Calculated properties

| formula | space group | system | method | remark | result | measured |
|---|---|---|---|---|---|---|
| TiMnRuSi | F4̄3m | neutral antisite titanium on the manganese sublattice, pure-element reservoirs, 32-atom supercell | PBEsol | - | formation energy 0.40 eV | - |
| Co₈Pd | I4/mmm | substitutional iron impurity at the cobalt site (next to 10 Co and 2 Pd), sublattice concentration 1/24 | PBEsol | - | lattice constant a 7.484 Å; lattice constant c 3.528 Å; mean distance from the doped site to its 12 nearest neighbours 2.512 Å; change in volume per atom 0.315 % | - |
| L12 Ni₃Sn | - | substitutional sodium impurity at the nickel site, sublattice concentration 1/24 | PBEsol | - | density of states within about 0.4 eV of the Fermi level 0.705 states/eV per atom | - |
| wurtzite-stannite Cu₂ZnGeS₄ | - | substitutional calcium impurity at the copper site, sublattice concentration 1/8 | r²SCAN | - | lattice constant a 7.513 Å; lattice constant b 6.651 Å; lattice constant c 6.208 Å; mean distance from the doped site to its 4 nearest neighbours 2.661 Å; change in volume per atom 4.632 % | - |
| MgCu2SiSe4 | I-42m | - | PBEsol | - | volume 21.6 Å³/atom | MgCu2SiSe4 (Pmn21): volume 21.98 Å³/atom (293 K, diffraction) |
| Fe₈N | - | (101) thin film, about 8 Å thick, with cobalt in place of the outermost iron | optPBE-vdW | - | work function 5.18 eV | - |
| Sn3Pt2S10 | C2/m | sheet, 2 layers | r2SCAN+rVV10 | - | cleavage energy 0.29 J/m2 | - |
| Hf₂Si (101̄0) | P6̄2m | 12.5 Å thick film | PBEsol | - | density of states within about 0.2 eV of the Fermi level 0.755 states/eV per atom | - |
| Ti₄N₃ | I4/mmm | - | PET-OMAD-S (machine-learned potential) | - | formation energy -1.79 eV/atom | - |
| LaNiSiN | P4/nmm | substitutional phosphorus impurity at the nitrogen site, sublattice concentration 1/8 | SCAN+rVV10 | - | density of states within about 0.4 eV of the Fermi level 0.453 states/eV per atom | - |
| NaCr5Se8 | C2/m | neutral Se vacancy (site 1 of 4), 28-atom cell | PBEsol+DMFT | - | largest lasting moment of a d shell in the paramagnet 3.809 μB; largest instantaneous moment of a d shell 3.948 μB | - |
| K₂ScBiTe₄ | P2/m | substitutional tin impurity at the bismuth site, sublattice concentration 1/4 | HSE06 | doubtful: it includes the strain energy of another functional's geometry | substitution energy 0.48 eV | - |
| W₃MoSeTe₇ | P3m1 | - | rVV10 | - | calculated widest gap near the Fermi level 0.518 eV; calculated gap between filled and empty levels 0.518 eV | - |
| double perovskite Ca₂CrSbO₆ (010) | - | 11.0 Å thick film | WC | doubtful: it includes the strain energy of another functional's geometry | surface energy 0.98 J/m2 | - |
| Ca₂Zn₃Ga₄Si | C222 | substitutional aluminum impurity at the gallium site (site 3 of 3), sublattice concentration 1/12 | PBEsol | - | substitution energy 0.31 eV | - |
| Rb₂NiH₄ | - | (100) thin film, thickness ≈ 9 Å, indices referred to the ordered cell | r²SCAN | - | ionization potential 3.29 eV | - |